{"compound": "ordered Sn0.25Ge0.75", "space_group": "R3m", "system": "neutral tin interstitial, 32-atom supercell, Ge-rich conditions", "method": "PET-OMat-S (machine-learned potential)", "E_f [eV]": 1.89}
{"compound": "Bi2Se2Te", "space_group": "R3m", "system": "sheet, 1 layer", "method": "evGW0@PBEsol", "theoretical band-gap energy [eV]": 1.55, "experiment": "bulk Bi2Se2Te (alloy, R-3m): band gap 0.25 eV (ARPES at 10-80 K)"}
{"compound": "Al3Pd4La2Si", "space_group": "P-4m2", "system": "neutral aluminum-on-lanthanum antisite, 30-site supercell", "method": "AM05", "N(E) within ~0.4 eV of E_F [states/eV per atom]": 0.588}
{"compound": "ULi4O5(110) surface", "space_group": "I4/m", "system": "18.9 Å thin film", "method": "TASK", "IP [eV]": 5.43}
{"compound": "SnKFI2", "space_group": "P2_1/m", "method": "r2SCAN+rVV10", "remark": "doubtful", "electron effective mass [m0]": 0.79}
{"compound": "Cu3Si(111) surface", "space_group": "Pm-3m", "system": "8.3 Å thin film", "method": "r2SCAN meta-GGA", "specific surface energy [J/m^2]": 1.21}
{"compound": "Na2NiPbO4", "space_group": "P2/m", "system": "neutral Pb-on-Ni antisite, 32-atom cell, from the pure elements", "method": "HSE06 hybrid DFT", "remark": "doubtful: it includes the strain energy of another functional's geometry", "E_f [eV]": 2.93}
{"compound": "Pd5ZrAs", "space_group": "P4/mmm", "system": "neutral arsenic-on-palladium antisite (11-fold site), pure-element reservoirs, 28-atom supercell", "method": "r2SCAN+D3(BJ)", "E_f [eV]": 1.84}
{"compound": "Ni5RhTi6", "space_group": "C2/m", "method": "DFT (PBEsol)", "average volume per atom [Å^3/atom]": 13.2}
{"compound": "WV3Ta2", "space_group": "R-3m", "method": "DFT (PBEsol)", "remark": "doubtful: the average over energy may be far from the value at the Fermi level itself, and can even change the other way", "N(E) within ~0.4 eV of E_F [states/eV per atom]": 0.727}
{"compound": "Mn2LaBSi2", "space_group": "P4/mmm", "system": "gallium dopant on a boron site, 1 out of 4", "method": "HSE06 hybrid DFT", "remark": "doubtful: the cells may be in different spin or electronic states, so their differences needn't come from the stated change", "degree of spin polarisation around E_F [%]": 8.03, "total spin magnetic moment of the cell [μ_B]": 23.55, "max. atomic spin moment m_s [μ_B]": 3.360}
{"compound": "PtCs2F6(110) surface", "space_group": "Fm-3m", "system": "6.3 Å thin film", "method": "DFT (PBEsol)", "electron affinity χ [eV]": 3.71}